rock-salt TiN in Fm-3m, +1% uniaxial strain along [001]
functional: SevenNet-l3i5 (machine-learned potential)
volume per atom: 9.6 Å³ per atom
lab value: unstrained TiN (Fm-3m): volume = 9.49 Å³/atom (diffraction)

Co3Pt2Ni3 in P-4m2, -2% (001) biaxial strain
functional: EAM (force field)
volume per atom: 11.5 Å³ per atom

L10 iron palladium, FM spin arrangement
functional: PBE
volume per atom: 13.9 Å³ per atom

WMo3SSe7 in P3m1
functional: GFN1-xTB (tight binding)
remark: doubtful: it relaxed to a cell whose proportions differ from the given one's by over 8%
volume per atom: 19.4 Å³ per atom